We ran GGA-PBEsol on BaBe2MgB2O6F2 (space group P-3) and found that its V/N is 10.0 Å^3/atom.
We ran GGA-PBEsol on cubic FeBiO3 (remark: not the ground state) and found that its calculated E_gap is 0.00 eV.
We ran GGA-PBEsol on Ta2CoMo6 (space group C2/m) and found that its magnetic moment per atom is 0.18 μB per atom.
We ran GGA-PBEsol on Pb3Cd2S4Se (space group R3m) (remark: doubtful) and found that its average electron effective mass is 0.20 m_e.
When InAl2C (space group P6_3/mmc) is calculated with GGA-PBEsol, the DOS near EF (about ±0.2 eV) is 0.134 states/eV per atom.
When MnFe11Ir4 (space group Pm-3m) (+1.6% biaxial strain in the (001) plane) is calculated with r²SCAN, the magnetic moment per atom is 2.45 μB per atom.
We ran HSE on Ti2IrAl5 (space group C2/m) and found that its bulk modulus K is 141 GPa.
We ran r²SCAN on SrPb5Te6 (space group C2/m) and found that its V/N is 35.5 Å^3/atom.
When Cr2RhPt (space group Cmmm) (on the lattice of V2RhPt) is calculated with TPSS, the DOS near EF (about ±0.2 eV) is 1.114 states/eV per atom, the average Fermi velocity is 3.410 10⁵ m/s, the spin polarization near EF is 23.80 % and the maximum local spin moment is 0.814 μB.
We ran GGA-PBE on W2NiC2 (space group P4/mbm) and found that its V/N is 10.3 Å^3/atom.
When CuFeBr2I2 (space group P1) (+2% biaxial strain in the (010) plane) is calculated with GGA-PBEsol, the calculated E_gap is 0.44 eV.
When triclinic Mg2V2O7 (-0.5% uniaxial strain along [010]) is calculated with DFT-LDA, the calculated E_gap is 2.86 eV.
We ran r²SCAN+D3(BJ) on Ta2GaSe2 (space group R-3m) (+1.5% biaxial strain in the (0001) plane, other dimensions held) and found that its average nearest-neighbor distance ⟨dNN⟩ is 2.594 Å, its minimum first-shell coordination distance d_min of Se is 2.550 Å and its distance from Se to its farthest first-shell neighbor is 2.550 Å.
We ran r²SCAN on Mg7S2Se2Te3 (space group R3m) and found that its ρ is 3.270 g cm⁻³, its average nearest-neighbor distance ⟨dNN⟩ is 2.576 Å, its lattice parameter a is 4.291 Å, its c-axis length is 74.06 Å and its ⟨dNN⟩ (Mg site, 4-fold coordination) is 2.638 Å.
We ran HSE06+D3(BJ) on C5H4N2O2 (space group P2_1/m) (at 1 GPa) and found that its V/N is 9.3 Å^3/atom. In experiments on C5H4N2O2 (P21/m) at ambient pressure, the volume is 10.17 Å³/atom (293 K, diffraction).
We ran TM on ZrRuCoGe (space group P-43m) and found that its DOS near EF (about ±0.4 eV) is 0.283 states/eV per atom, its spin polarization near EF is 79.54 % and its maximum local spin moment is 1.067 μB.